First-principles data

## rutile GeO₂ (space group P4₂/mnm), Fe substitutional on Ge, 1/8 substitution
optB88-vdW results
theoretical width of the largest electronic gap close to E_F: 0.552 eV
theoretical HOMO-LUMO gap: 0.552 eV
expt.: undoped GeO2 (rutile, P42/mnm): band gap 4.68 eV (10 K, optical absorption)

## As₂Te₃ (space group C2/m)
DFT-LDA results
remark: doubtful: the k-points may have missed a band edge, or a crossing of bands
theoretical width of the largest electronic gap close to E_F: 0.334 eV
theoretical HOMO-LUMO gap: 0.334 eV
expt.: band gap 1.0 eV (monoclinic, 0 K)